{"compound": "orthorhombic GaY₃O₆", "space_group": "Cmc2₁, orthorhombic", "method": "HSE06", "theoretical band gap [eV]": 5.48, "experiment": "band gap 5.49 eV (powder, UV-visible absorption)"}
{"compound": "monoclinic manganese orthoarsenate", "space_group": "P2₁/c, monoclinic", "method": "r2SCAN+U", "bulk modulus [GPa]": 78}
{"compound": "CuAu-type PtNi", "method": "r2SCAN", "density [g/cm³]": 16.06, "energy above competing phases [meV/atom]": -14, "cohesive energy [eV/atom]": 5.27, "states at Fermi level [per eV per atom]": 1.00}
{"compound": "tetragonal HfMgLi₂O₄", "space_group": "P4̄m2, tetragonal", "method": "r2SCAN", "theoretical band gap [eV]": 4.23}
{"compound": "tetragonal Hf₃GeO₈", "space_group": "I4̄2m, tetragonal", "method": "r2SCAN", "energy of formation [eV/atom]": -3.30}
{"compound": "Li4Zn2InSbS8", "space_group": "P2", "method": "r2SCAN+rVV10", "net moment [μB/atom]": 0.00}
{"compound": "Sr3CaSe4", "space_group": "Cmmm", "method": "the study of doping limits (r2SCAN+rVV10, against HSE06's band edges)", "p-type doping limit above the valence-band top [eV]": -0.54, "n-type doping limit below the conduction-band bottom [eV]": -1.21, "higher doping limit [eV]": -0.54}
{"compound": "orthorhombic Sc₃KS₅", "space_group": "Pnma, orthorhombic", "method": "r2SCAN+rVV10", "volume [Å³/atom]": 22.9}